DFT results

Sr(OH)2 in Pnma
functional: r2SCAN0
ΔE_f: -1.99 eV per atom
experiment: formation enthalpy = -959.4 kJ/mol (298 K)

lakargiite (calcium zirconium trioxide)
functional: BEEF-vdW
ΔE_f: -3.35 eV per atom
experiment: formation enthalpy = -1776 kJ/mol (powder, 298.15 K, hydrofluoric acid solution calorimetry)

spinel CuV2S4
functional: optB88-vdW
ΔE_f: -0.88 eV per atom

cubic mercury difluoride
functional: r2SCAN+rVV10, corrected for spin-orbit coupling
ΔE_f: -1.63 eV per atom
experiment: formation enthalpy = -422.6 kJ/mol, or -1.46 eV/atom (cubic, 298 K)